DFT (LDA) predicts that S2Se2TeZn5 (space group I-4m2) has an electron band mass of 0.11 m_0.
r²SCAN+D3(BJ) gives GaB5N6 (space group P-62m) (-1.6% biaxial strain in the (11-20) plane) a V/N of 9.3 Å³/atom.
DFT (LDA) gives Al2LaO6Y (space group P4/mmm) a calculated direct band gap of 3.468 eV.
DFT-PBE gives Co2Fe3Pt (space group P2/m) a DOS within ~0.2 eV of EF of 0.747 states/eV per atom, a near-EF spin polarization of -53.82 % and a maximum spin magnetic moment on a single atom of 2.746 μ_B.
In experiments on Sc2O3 (C-type (bcc), Ia-3), the formation enthalpy is -1909 kJ/mol, or -3.957 eV/atom (298.15 K). DFT-PBE predicts that Sc2O3 (space group R-3) (remark: doubtful: it includes the strain energy of another functional's geometry) has a heat of formation of -3.48 eV per atom.
DFT-PBEsol predicts that CdMgO4Zn2 (space group P3m1) ((0001) biaxial strain, ε = -0.75%) has a V/N of 12.8 Å³/atom.
PBE+D3(BJ) predicts that BiLi5O (space group F-43m) (at a pressure of 8 GPa) has a calculated direct band gap of 0.797 eV.
GW (G0W0@PBE) predicts that Ni2Sc2SnTe (space group R3m) (at a pressure of 6 GPa) has a calculated band gap of 0.54 eV.
DFT-PBEsol predicts that Al2Ge3N8Zn3 (space group Pm) (-1.6% [100] uniaxial strain) has a cell parameter a of 5.481 Å, a b-axis length of 3.192 Å, a lattice parameter c of 10.44 Å, a ρ of 5.271 g/cm3, an avg. NN distance rNN of 1.852 Å and a minimum first-shell coordination distance d_min of Ge of 1.765 Å.
PBE+D3(BJ) predicts that SSe3Sn2 (space group P3m1) has a heat of formation of -0.41 eV per atom.
PET-OMat-S+D3(BJ) (machine-learned potential) gives InGa5Al2P8 (space group Cm) a heat of formation of -0.40 eV per atom.
GW (G0W0@PBE) gives BeZnO2 (space group P3m1) (-1% uniaxial strain along [1-100]) a calculated band gap of 4.01 eV.
EAM (force field) gives Al3Cu (space group P-3m1) a single-crystal elastic constant C44 of 24.25 GPa, a ν (Hill average) of 0.346, a longitudinal wave velocity of the polycrystalline aggregate of 5.652 km s⁻¹, a S-wave velocity of the polycrystalline material of 2.740 km s⁻¹ and a θD from the mean sound velocity of 366.6 K.
r²SCAN+D3(BJ) predicts that AlBaSi (space group P-6m2) has a DOS within ~0.2 eV of EF of 0.461 states/eV per atom and a mean magnitude of the group velocity on the Fermi surface of 4.952 10⁵ m/s.
MACE-MPA-0 (machine-learned potential) gives MgZnO2 (space group P3m1) a ΔE (vs. C2/m phase) of -32.66 meV/atom.
CHGNet 0.3.0 (machine-learned potential) predicts that GaAlP2 (space group P-4m2) has a V/N of 20.9 Å³/atom.
When unstrained ZrO2 (tetragonal, P42/nmc) is measured, the highest zone-centre phonon is 648 cm⁻¹ (powder, Raman spectroscopy). DFT-PBEsol predicts that tetragonal zirconium(IV) oxide (+2% [110] uniaxial strain) (remark: without LO-TO splitting) has a highest-frequency Γ mode without LO–TO splitting of 636 cm^-1.
r²SCAN+rVV10 gives B2Te3 (space group R-3c) a V/N of 27.3 Å³/atom.
DFT-PBE predicts that LuO8V2Y (space group I-4m2) (+3% (001) biaxial strain, out-of-plane dimension fixed) has an avg. NN distance rNN of 1.835 Å, a minimum first-shell coordination distance d_min of O of 1.727 Å and a maximum first-shell bond length around oxygen of 1.729 Å.
LDA+U gives NbO10TaV2 (space group Amm2) ((001) biaxial strain, ε = +2%) an electron band mass of 1.15 m_0.
DFT-PBE gives GaInPSb (space group R3m) a DOS within ~0.2 eV of EF of 0.160 states/eV per atom and a mean magnitude of the group velocity on the Fermi surface of 3.631 10⁵ m/s.
DFT-PBEsol predicts that a 2D sheet of S3SeW2 (+0.5% uniaxial strain along the shortest lattice vector) has an energy relative to the unstrained structure of 0.292 meV/atom and a 2D uniaxial stress σ (positive in tension) of 0.699 N/m.
SCAN gives Ge2SiTa (space group P-4m2) a DOS within ~0.2 eV of EF of 0.725 states/eV per atom.
Experimentally, SiSe2 (Ibam) has a = 6.003 Å (quoted from Pearson's Handbook, on the paper's own axes) and a density of 3.65 g/cm³. PBE+D3(BJ) gives silicon(IV) selenide (space group Ibam) a cell parameter a of 5.849 Å, a b-axis length of 9.427 Å, a lattice parameter c of 5.840 Å, a ρ of 3.837 g/cm3, an avg. NN distance rNN of 2.298 Å and a minimum first-shell coordination distance d_min of Se of 2.298 Å.